Computed values

DFT-HSE06 predicts that Be₂Sn₂As₃P [C2, No. 5] (temperature: 300) has a largest principal value of the lattice thermal conductivity tensor at 300 K (HSE06, phonon BTE) of 26.84 W m⁻¹ K⁻¹, an isotropic average of κ_l at 300 K in the absence of isotopic disorder (HSE06 Boltzmann transport calculation) of 27.93 W m⁻¹ K⁻¹, a four-phonon scattering fraction for heat-carrying phonons at 300 K (BTE, HSE06) of 5.7 %, a phonon mean-free-path at a normalised accumulated thermal conductivity of 0.5 at 300 K (Peierls–Boltzmann equation, HSE06) of 396.2 nm, a κ_lat (a axis, 300 K, HSE06 BTE) of 25.32 W m⁻¹ K⁻¹ and a BTE-calculated LTC along the b axis at 300 K using HSE06 of 26.80 W m⁻¹ K⁻¹. DFT-r2SCAN gives enargite Cu₃AsS₄ a computed minimum direct band gap of 0.16 eV. Experiment gives it a smallest direct gap of 1.44 eV (optical and photocurrent spectra).